Simulation summary

tetragonal TaN (I4₁md) by r2SCAN meta-GGA → volume 10.8 Å³/atom; vs experiment: TaN (P6/mmm): volume 11.28 Å³/atom (diffraction)
YRu6P4 (P-6m2) by MS2 (remark: doubtful: the average over energy may be far from the value at the Fermi level itself, and can even change the other way) → density of states within about 0.4 eV of the Fermi level 0.424 states/eV per atom
rhombohedral Ti₂CAs (R-3m), (11-20) surface, 4.8 Å film by DFT-LDA (remark: doubtful: it includes the strain energy of another functional's geometry) → surface energy 2.42 J/m2
orthorhombic V₂AuS₄ (Imm2), (110) surface, 15.3 Å film by HSE12s → computed band gap 0.00 eV
trigonal NbS (P3m1), point defect Mo_{Nb}, 1 in 18 by HISS → density of states within about 0.4 eV of the Fermi level 0.479 states/eV per atom
tetragonal ScZrTiAl (P4/nmm), neutral point defect Zr_{Al}, 32-atom cell by r2SCAN meta-GGA → density of states within about 0.4 eV of the Fermi level 1.042 states/eV per atom
MgLu2TiO6 (P21/c), neutral Ti vacancy, 40-atom cell, from the pure elements by HSE06 hybrid DFT (remark: doubtful: it includes the strain energy of another functional's geometry) → defect formation energy 16.69 eV
tetragonal Nb₅VW₄ (P4/mmm), (101) surface, 6.3 Å film by r2SCAN meta-GGA → density of states within about 0.2 eV of the Fermi level 1.088 states/eV per atom
monoclinic Zr₂Ti₃Si₄ (P2₁/c) by DFT (PBEsol) → bulk modulus 155 GPa
Fe-langasite Sr₃Fe₃Si₂NbO₁₄, point defect B_{Si}, 1 in 6 by r2SCAN meta-GGA (remark: not the ground state) → substitution energy 3.67 eV
CoPt3Ni2Al6 (C2/m), Cd substituting for Al (next to 2 Co, 2 Ni and 4 Pt), 1 in 12 by DFT-LDA (remark: not the ground state) → density of states within about 0.4 eV of the Fermi level 0.475 states/eV per atom, spin polarisation near the Fermi level -6.24 %, net spin moment of the cell 1.092 μB, largest spin moment on one atom 0.520 μB
orthorhombic YWN₃ (Pmc2₁), neutral point defect Nᵢ, 30-atom cell by r2SCAN meta-GGA → net spin moment of the cell 1 μB, largest spin moment on one atom 0.253 μB
L12 Ni₃Si, point defect Sb_{Si}, 1 in 8 by MS-B86bl → density of states within about 0.4 eV of the Fermi level 0.580 states/eV per atom
orthorhombic ScAgZrSe₄ (Imma), point defect Al_{Sc}, 1 in 4 by HSE06 hybrid DFT → substitution energy 2.82 eV
cubic LiScPdGe (F-43m) by WC → bulk modulus 109 GPa
hexagonal RhAl₆Ge₂ (P-62m), (10-10) surface, 11.6 Å film by r2SCAN meta-GGA → mean distance to the nearest neighbour 2.523 Å, distance between the film's outermost nuclei 9.995 Å, shortest distance between two atoms 2.472 Å
monoclinic La₄SbN₂ (P2₁/m), neutral point defect V_{La} (16-fold site), 28-atom cell, from the pure elements by r2SCAN+SOC (remark: doubtful: it includes the strain energy of another functional's geometry) → defect formation energy 1.97 eV
Y6In2C (Fm-3m), (111) surface, 22.4 Å film by r2SCAN meta-GGA → surface energy 1.03 J/m2
Sn3Ge7Si2 (Cm), neutral Ge vacancy (site 5 of 7), 36-atom cell, from the pure elements by MS0 (remark: doubtful: it includes the strain energy of another functional's geometry) → defect formation energy 2.41 eV
tetragonal Cs₂HgSnTe₄ (I-42m) by DFT (PBEsol) → elastic Debye temperature 110.8 K
FeAl (Imma), (010) surface, 8.0 Å film by PBEsol+DMFT → largest lasting moment of a d shell in the paramagnet 2.025 μB, largest instantaneous moment of a d shell 2.424 μB
rhombohedral Ba₈Pd₃P (R-3m) by DFT (PBEsol) → density of states within about 0.4 eV of the Fermi level 0.790 states/eV per atom
hexagonal Zr₆CuAs₂ (P-62m), (10-10) surface, 6.4 Å film by DFT (PBEsol) → work function 3.74 eV
tetragonal ordered Cd₀.₇₅Zn₀.₂₅S (P-4m2), point defect Ga_{Cd} (site 2 of 2), 1 in 12 by HSE06 hybrid DFT (remark: doubtful: it includes the strain energy of another functional's geometry) → substitution energy 1.13 eV